Simulation summary

| compound | space group | method | C33 [GPa] | C44 [GPa] | C66 [GPa] | experiment |
|---|---|---|---|---|---|---|
| barium | No. 229 | PBE | 11.8 | 10.3 | 10.3 | C44 9.5 GPa (single crystal) |
| zirconium germanate | No. 88 | r2SCANh | 332 | 83.4 | 113 | - |
| NaClO3 | P213 | r2SCANh | 59.6 | 13.2 | 13.2 | C44 11.6 GPa (cubic, single crystal, 298 K) |
| tungsten | No. 229 | PBEsol | 554 | 151 | 151 | C44 151.4 GPa (bcc, single crystal, 298 K) |
| cubic Sc2O3 | Ia-3 | r2SCAN0 | 305 | 99.8 | 99.8 | - |
| quartz-type gallium arsenate | - | AM05 | 84.1 | 28.6 | 17.4 | C33 103.5 GPa (single crystal, Brillouin spectroscopy), C44 30.7 GPa (single crystal, Brillouin spectroscopy), C66 19.1 GPa (by Brillouin spectroscopy, on a single crystal) |
| rock-salt tantalum carbide | No. 225 | revTPSS | 783 | 180 | 180 | C44 190 GPa (B1, single crystal, neutron data) |
| AlB2-type zirconium diboride | - | vdW-DF-cx | 440 | 260 | 256 | C33 436.1 GPa (single crystal, 300 K), C44 247.5 GPa (single crystal, 300 K), C66 255.4 GPa (single crystal, 300 K, rectangular parallelepiped resonance) |
| monoclinic lead chromate | - | vdW-DF3-opt2 | 79.1 | 25.7 | 17.2 | - |
| zinc telluride | No. 216 | PBEsol | 71.2 | 32.1 | 32.1 | C44 31.2 GPa (cubic) |
| potassium | No. 229 | BEEF-vdW | 4.2 | 2.6 | 2.6 | C44 1.9 GPa (cubic, single crystal, 298 K, adiabatic) |
| Ba4Ru3O10 | No. 64 | vdW-DF-cx | 169 | 49.1 | 44.5 | - |